Simulation summary

orthorhombic ordered Ga0.5Al0.5As (space group C222), neutral Cu interstitial, 24 atoms per supercell, pure elements as reference
functional: PET-MAD-S 1.6 (machine-learned potential)
defect formation enthalpy ΔHf: 1.37 eV

rhombohedral AgAl (space group R-3m), Au atom occupying an Ag lattice site, 1 out of 16
functional: DFT (LDA)
remark: doubtful: it includes the strain energy of another functional's geometry
substitutional energy: -0.53 eV

rhombohedral alite (Ca3O5Si)
functional: MACE-MPA-0 (machine-learned potential)
ΔHf: -3.15 eV per atom
experiment: formation enthalpy -700.6 kcal/mol (hatrurite)

ScBi2FeO6 (space group R3)
functional: DFT-HSE06
calculated largest gap near EF: 3.388 eV
calculated HOMO-LUMO energy gap ΔEHL: 3.388 eV
largest local magnetic moment (spin contribution): 4.199 μB

Fe3Ni2 (space group C2/m), (100) surface, 11.3 Å film
functional: DFT-PBEsol
remark: doubtful: the cells may differ in a second way, such as a distortion that only some of them made, so their differences needn't come from the stated change
net magnetic moment μ: 1.77 Bohr magnetons per atom

Pb3GeSe4, sheet
functional: DFT-r2SCAN
remark: doubtful
conduction band minimum below the vacuum level: 2.87 eV

HfZrP2Cl2, sheet
functional: WC
conduction band minimum below the vacuum level: 4.72 eV

orthorhombic ordered In0.5Al0.5P0.25Sb0.75 (space group Pmm2)
functional: rSCAN
remark: doubtful: it includes the strain energy of another functional's geometry
ΔHf: -0.29 eV per atom

brannerite CdO6V2(010) surface, 5.3 Å thick film
functional: DFT-PBEsol
calculated electronic band gap: 2.09 eV

orthorhombic CoFe3 (space group Cmmm)
functional: DFT-r2SCAN
net magnetic moment μ: 2.46 Bohr magnetons per atom
experiment: Fe0.75Co0.25 (alloy, Im-3m): saturation moment per atom 2.45 μB (magnetization)

CdGa2GeN4 (space group I-4), neutral Ga vacancy (site 1 of 2), 32-atom cell, from the pure elements
functional: MACE-MPA-0 (machine-learned potential)
defect formation enthalpy ΔHf: 5.98 eV

orthorhombic Fe2PSi(010) surface (space group Pmc2_1), 11.8 Å thick film
functional: DFT-PBE
remark: doubtful: it includes the strain energy of another functional's geometry
surface energy σ: 3.43 J/m^2

rhombohedral ordered Ga0.8Al0.2P0.4As0.6(11-20) surface (space group R3m), 7.9 Å thick film
functional: DFT-HSE06
calculated minimum direct energy gap: 2.254 eV

tetragonal CuO4Sr2(001) surface (space group I4/mmm), 18.3 Å thick film
functional: DFT-r2SCAN
density of states within about 0.2 eV of the Fermi energy: 0.408 states/eV per atom

MoRu (space group P-6m2)
functional: DFT-PBEsol
V/N: 14.3 Å³/atom

monoclinic S6Sn2Ti (space group C2/m)
functional: PBE+D3(BJ)
average interlayer spacing: 5.692 Å

cubic HgY(110) surface (space group Pm-3m), 10.4 Å thick film
functional: SevenNet-0 (machine-learned potential)
surface energy σ: 0.62 J/m^2

hexagonal ordered Na0.75Li0.25S(11-20) surface (space group P-6m2), 10.8 Å thick film
functional: DFT-PBE
remark: doubtful: it includes the strain energy of another functional's geometry
surface energy σ: 0.33 J/m^2

orthorhombic ordered NiGe0.5Si0.5(100) surface (space group Pmn2_1), 10.1 Å thick film
functional: DFT-PBEsol
WF: 4.79 eV

PtTe2 (space group P-3m1), (11-20) surface, 4.1 Å film
functional: DFT-PBEsol
surface energy σ: 0.72 J/m^2

tetragonal γ-AlLiO2, neutral O-site vacancy, 32 atoms per supercell, pure elements as reference
functional: DFT-PBEsol
defect formation enthalpy ΔHf: 6.27 eV

rhombohedral ordered K0.5Na0.5TaO3 (space group R3)
functional: DFT-r2SCAN
density ρ: 6.149 g/cc
average distance from each atom to its closest neighbor: 2.045 Å
unit-cell parameter a: 5.407 Å
lattice parameter c: 16.64 Å
mean interatomic distance between sodium and its 6 nearest neighbouring atoms: 2.493 Å
mean interatomic distance between potassium and its 6 nearest neighbouring atoms: 2.651 Å

Zr3NbC4 (space group R-3m)
functional: DFT-PBE
density of states within about 0.2 eV of the Fermi energy: 0.271 states/eV per atom

zincblende CSn
functional: MACE-MPA-0 (machine-learned potential)
V/N: 16.1 Å³/atom

rock-salt InN (space group Fm-3m), neutral H interstitial, 32-atom cell, In-rich
functional: PW91
remark: doubtful: it includes the strain energy of another functional's geometry
defect formation enthalpy ΔHf: 1.34 eV

tetragonal ordered Ta0.5Nb0.5Ru(110) surface (space group P4/mmm), 8.7 Å thick film
functional: DFT-PBE
density of states within about 0.2 eV of the Fermi energy: 0.965 states/eV per atom

monoclinic Na3SSe5Y3 (space group Cm)
functional: TPSS
remark: doubtful: it includes the strain energy of another functional's geometry
mixing energy relative to NaYS2 and NaYSe2 in the R-3m structure: 3.025 meV/atom

cubic BaF2 (space group Fm-3m)
functional: HSE06@PBE
calculated largest gap near EF: 8.666 eV
calculated HOMO-LUMO energy gap ΔEHL: 8.666 eV
experiment: band gap 11.0 eV (cubic fluorite)

monoclinic S4SnTi (space group P2/m)
functional: WC
density of states within about 0.2 eV of the Fermi energy: 0.176 states/eV per atom

LiGaS2 (space group P-3m1)
functional: rSCAN
hole effective mass (harmonic mean over directions): 0.537 m_e

orthorhombic ordered Mg0.5Cd0.5S0.5Se0.5 (space group Pmm2), neutral Cd-site vacancy, 32 atoms per supercell, pure elements as reference
functional: DFT-PBEsol
defect formation enthalpy ΔHf: 3.72 eV

orthorhombic HgPb3SeTe3 (space group Amm2)
functional: DFT-PBEsol
V/N: 31.8 Å³/atom